Calculated properties

PBEsol+D3 run on MgHg2Zn3S6 (Cm, No. 8) finished: computed largest energy gap near the Fermi level = 0.955 eV, computed gap between the highest occupied and lowest unoccupied levels = 0.955 eV
r2SCAN meta-GGA run on C (I41/amd, No. 141), neutral vacancy (VC), under -1% of biaxial strain in the (001) plane, 32-atom cell finished: computed largest energy gap near the Fermi level = 1.450 eV, computed gap between the highest occupied and lowest unoccupied levels = 0.000 eV; vs experiment: undoped C (phase not stated): band gap 5.5 eV (293 K, insulating carbon)
PBE+D3(BJ) run on GeSiO4 (Pc), neutral H interstitial, 24-atom cell finished: computed largest energy gap near the Fermi level = 3.375 eV, computed gap between the highest occupied and lowest unoccupied levels = 0.000 eV
r2SCAN meta-GGA run on Zn16Ga2Se3S6Te9 (P1, No. 1), close pair finished: computed largest energy gap near the Fermi level = 0.812 eV, computed gap between the highest occupied and lowest unoccupied levels = 0.812 eV
HSE03 run on InGaAl2N4 (P-42m, No. 111), titanium-on-gallium substitution (TiGa), 1 in 4 finished: computed largest energy gap near the Fermi level = 2.321 eV, computed gap between the highest occupied and lowest unoccupied levels = 0.696 eV, total magnetization of the cell = 0.981 μ_B, largest local magnetic moment (spin contribution) = 0.887 μ_B
HSE06 hybrid DFT run on SrCaTi2O6 (Cmcm, No. 63), iron-on-titanium substitution (FeTi), 25% Fe (remark: doubtful: the run may have ended in a false, metastable or unconverged electronic or spin state) finished: computed largest energy gap near the Fermi level = 1.840 eV, computed gap between the highest occupied and lowest unoccupied levels = 1.840 eV, total magnetization of the cell = 2 μ_B, largest local magnetic moment (spin contribution) = 1.928 μ_B
r2SCAN meta-GGA run on Sn3S5Se (P3m1, No. 156), neutral tin interstitial (Sn_i), 36-atom cell finished: computed largest energy gap near the Fermi level = 0.301 eV, computed gap between the highest occupied and lowest unoccupied levels = 0.000 eV
DFT-LDA run on InGa2Al3P6 (Cm, No. 8), zinc-on-gallium substitution (ZnGa) (site 2 of 2), 1 in 6 finished: computed largest energy gap near the Fermi level = 1.255 eV, computed gap between the highest occupied and lowest unoccupied levels = 0.000 eV
PBE0 run on TiGeO4 (C2/c, No. 15), vanadium-on-titanium substitution, 1 in 4 (remark: doubtful) finished: computed largest energy gap near the Fermi level = 3.684 eV
PBEsol0 run on Cd2HgS3 (Cm, No. 8) finished: computed largest energy gap near the Fermi level = 2.170 eV, computed gap between the highest occupied and lowest unoccupied levels = 2.170 eV
r2SCAN meta-GGA run on K3Ta2NbO9 (P4/mmm, No. 123), neutral potassium-site vacancy (VK) (site 2 of 2), 30-atom cell finished: computed largest energy gap near the Fermi level = 1.896 eV, computed gap between the highest occupied and lowest unoccupied levels = 0.000 eV
PW91 run on 2H-WS2 finished: computed largest energy gap near the Fermi level = 1.001 eV, computed gap between the highest occupied and lowest unoccupied levels = 1.001 eV; vs experiment: band gap 1.35 eV (indirect, bulk)
DFT-LDA run on ScNbCo2Sb2 (R3m, No. 160), hafnium-on-scandium substitution (HfSc), 1 in 4 finished: computed largest energy gap near the Fermi level = 1.003 eV, computed gap between the highest occupied and lowest unoccupied levels = 0.000 eV
HSE06 hybrid DFT run on SnSSe (P-3m1, No. 164), phosphorus-on-selenium substitution (PSe), under -0.8% of biaxial strain in the (0001) plane (on the ordered crystal's own axes), 1 in 8 (remark: doubtful) finished: computed largest energy gap near the Fermi level = 0.780 eV, total magnetization of the cell = 1 μ_B, largest local magnetic moment (spin contribution) = 0.315 μ_B; vs experiment: SnSSe (alloy, P-3m1): band gap 1.59 eV (nanostructure, diffuse reflectance)
GFN1-xTB (tight binding) run on wurtzite GeC, phosphorus-on-germanium substitution (PGe), 1 in 24 finished: computed largest energy gap near the Fermi level = 2.817 eV, computed gap between the highest occupied and lowest unoccupied levels = 0.000 eV
DFT (PBEsol) run on Cd4TeS3 (P-43m) finished: computed largest energy gap near the Fermi level = 0.590 eV, computed gap between the highest occupied and lowest unoccupied levels = 0.590 eV
DFT (PBEsol) run on Mo2S2SeTe, freestanding sheet finished: computed largest energy gap near the Fermi level = 1.408 eV, computed gap between the highest occupied and lowest unoccupied levels = 1.408 eV
DFT (PBE) run on chalcopyrite LiInTe2, sodium-on-lithium substitution (NaLi), 1 in 8 finished: computed largest energy gap near the Fermi level = 1.478 eV, computed gap between the highest occupied and lowest unoccupied levels = 1.478 eV; vs experiment: undoped LiInTe2 (tetragonal, I-42d): band gap 1.5 eV (direct)
HSE06 hybrid DFT run on Ge5SiN8 (Pm) finished: computed largest energy gap near the Fermi level = 4.124 eV, computed gap between the highest occupied and lowest unoccupied levels = 4.124 eV
DFT (PBE) run on ScIn2GaO6 (R3, No. 146), silicon-on-gallium substitution (SiGa), 1 in 4 finished: computed largest energy gap near the Fermi level = 2.070 eV, computed gap between the highest occupied and lowest unoccupied levels = 0.000 eV
r2SCAN+D3(BJ) run on Sn2Ge3SiN8 (Cm) finished: computed largest energy gap near the Fermi level = 1.559 eV, computed gap between the highest occupied and lowest unoccupied levels = 1.559 eV
HSE06@PBE run on cotunnite-type SnCl2 (Pnma), Al substituting for Sn, 25% Al finished: computed largest energy gap near the Fermi level = 1.765 eV, computed gap between the highest occupied and lowest unoccupied levels = 1.580 eV, total magnetization of the cell = 1 μ_B, largest local magnetic moment (spin contribution) = 0.271 μ_B; vs experiment: undoped SnCl2 (Pnma): band gap 3.9 eV
HSE06@PBE run on antifluorite K2Se, neutral selenium interstitial (Se_i), 24-atom cell finished: computed largest energy gap near the Fermi level = 2.336 eV, computed gap between the highest occupied and lowest unoccupied levels = 2.336 eV
DFT (PBEsol) run on Ti2Ni2AlSb (R3m, No. 160), zirconium-on-titanium substitution (ZrTi) (site 1 of 2), 1 in 8 finished: computed largest energy gap near the Fermi level = 0.495 eV, computed gap between the highest occupied and lowest unoccupied levels = 0.495 eV